When SrPtPoO6 (P312) is calculated with GGA-PBEsol, the elastic constant C33 is 93.93 GPa, the elastic constant C44 is 40.42 GPa, the Poisson's ratio (Hill average) is 0.305, the longitudinal speed of sound in a polycrystal is 4.522 km/s, the transverse speed of sound in a polycrystal is 2.397 km/s and the elastic Debye temperature is 324.2 K.

We ran HSE on the Br_Si defect in barium disilicide (P4332) (on 1 of 16 sublattice sites) and found that its calculated widest gap near the Fermi level is 0.204 eV and its calculated gap between filled and empty levels is 0.000 eV. Experimentally, undoped BaSi2 (Pnma) has a band gap of 1.24 eV (diffuse reflectance).